DFT results

We ran LDA on YAlN2 (P3m1) (biaxial ε∥ = -3%, (0001) plane) and found that its volume per atom is 13.3 Å³/atom.

When GaAl2PAs2 (P3m1) is calculated with PBEsol+D3(BJ), the mh* (harmonic average over directions) is 0.199 m_0.

When Ruddlesden-Popper dibarium stannate (+0.8% axial strain in the [001] direction) is calculated with GLLB-SC, the mh* (harmonic average over directions) is 1.765 m_0.

When titanium tin carbide MAX phase is calculated with r²SCAN, the ρ(300 K) is 14.1 micro-ohm cm.

We ran PET-OMAD-S (machine-learned potential) on NiBe (nickel beryllide) (Pm-3m) and found that its G_Hill is 86.41 GPa, its VRH-averaged elastic modulus E is 223.1 GPa, its C11 is 236.6 GPa, its C12 is 148.7 GPa, its C44 is 135.5 GPa and its Hill-averaged Poisson ratio is 0.291. Measurements on it find a Young's modulus of 186 GPa.

We ran LDA on NbIr3 (Pm-3m) and found that its volume per atom is 14.3 Å³/atom. Experiment gives it a volume of 14.75 Å³/atom (diffraction).

When RbLaS2 (R-3m) is calculated with HSEsol, the theoretical Eg is 3.39 eV. In the lab, RbLaS2 (R-3m) shows a band gap of 3.84 eV (doped, band edge in photoluminescence excitation).

We ran vdW-DF-cx on L12 AuCu3 (Pm-3m) (remark: doubtful) and found that its Fermi velocity averaged over the Fermi surface is 8.619 10⁵ m/s.